When SiSn (I-4m2, #119) is calculated with DFT-r2SCAN, the volume is 22 Å³/atom.

When PtCu3 (Pm-3m) is calculated with MACE-MPA-0 (machine-learned potential), the volume is 13 Å³/atom.

We ran DFT-r2SCAN on InAlN2 (P3m1) (at 3 GPa) and found that its volume is 13 Å³/atom.

Experiment gives unstrained H2O (R-3) a volume of 8.45 Å³/atom (diffraction). We ran SevenNet-l3i5+D3(BJ) (machine-learned potential) on H2O (P4_2nm, #102) (+3.6% strain applied along the [001] axis) and found that its volume is 6 Å³/atom.

When GaB5N4Sb2 (Amm2) is calculated with PBE+D3(BJ), the volume is 13 Å³/atom.

In experiments on unstrained InTe (Fm-3m), the volume is 29.22 Å³/atom (diffraction). We ran PBE+D3(BJ) on InTe (R3m, #160) (biaxially strained by -1.2% in the (0001) plane) and found that its volume is 34 Å³/atom.

When CoMnAs2 (Pmn2_1, #31) (under an applied pressure of 8 GPa) is calculated with MACE-MPA-0 (machine-learned potential), the volume is 13 Å³/atom.

We ran PET-OMat-S (machine-learned potential) on EuCo2P2 (I4/mmm, #139) (remark: doubtful: it relaxed to a cell whose proportions differ from the given one's by over 8%) and found that its volume is 16 Å³/atom.

When Na2InAlCl6 (P4/mmm) is calculated with DFT-PBEsol, the volume is 28 Å³/atom.

When Ba2OI2 (Cmmm, #65) is calculated with DFT-PBE, the volume is 37 Å³/atom.

When MgHfO3 (P4mm, #99) is calculated with SevenNet-0 (machine-learned potential), the volume is 14 Å³/atom.

When Sn3C2Ge (I-4m2, #119) (-2% strain applied along the [110] axis) is calculated with DFT-PBEsol, the volume is 19 Å³/atom.

When MnSe2O6 (P2_1/c, #14) is calculated with PET-OMat-S (machine-learned potential), the volume is 15 Å³/atom.

We ran MACE-MPA-0 (machine-learned potential) on ScPb2NbO6 (Amm2, #38) (biaxially strained by +1% in the (001) plane) and found that its volume is 15 Å³/atom.

When In3Ga2AlP6 (P3m1, #156) is calculated with GFN1-xTB (tight binding), the volume is 24 Å³/atom.

Measurements on PbSnO3 (Fd-3m) find a volume of 15.39 Å³/atom (diffraction). When cubic perovskite PbSnO3 (Pm-3m) is calculated with PET-OMat-S (machine-learned potential), the volume is 14 Å³/atom.